Simulation summary

| compound | symmetry | system | functional | remark | mean atomic volume [Å³ per atom] | expt. |
|---|---|---|---|---|---|---|
| Sc3RuIr2Al3 | P-62m | -1.2% [0001] uniaxial strain | DFT-PBEsol | - | 16.3 | - |
| Y4PSe2Te | P2/m | - | WC | - | 24.2 | - |
| NbNi5Pd3 | Imm2 | - | DFT-r2SCAN | - | 12.8 | - |
| Ga4As3Bi | Amm2 | Amm2 ordering | SevenNet-0 (machine-learned potential) | - | 25.8 | - |
| IrCu5 | R32 | - | HSE12s | - | 12.5 | - |
| BS | P-3m1 | - | DFT (LDA) | - | 13.6 | - |
| NaGaHfTe4 | Cm | - | DFT-PBEsol | - | 31.4 | - |
| Pb5CdSe6 | C2/m | - | DFT-PBEsol | - | 27.4 | - |
| ordered Ga0.625Al0.375P | Amm2 | - | GFN1-xTB (tight binding) | - | 22.1 | - |
| Ru3ZnGe2 | P4/mmm | at 9 GPa | DFT-PBEsol | - | 12.9 | - |
| ordered Sc0.25Al0.75N | R3m | (11-20) in-plane biaxial strain of -1.5% | DFT-r2SCAN | - | 11.2 | - |
| AgCu2MnSe4 | Aem2 | - | DFT-r2SCAN | - | 22.3 | - |
| SbAs3Te6 | P21/m | - | DFT-PBEsol | - | 29.6 | - |
| BaAu2 | P6/mmm | - | SOGGA11 | - | 29.3 | volume 27.44 Å³/atom (diffraction) |
| TaNi6Sb | P4/mmm | - | DFT-HSE06 | - | 12.3 | - |
| RhCoPtAl | Pmmm | spins parallel | vdW-DF2 | doubtful: it relaxed to a cell whose proportions differ from the given one's by over 8% | 14.8 | - |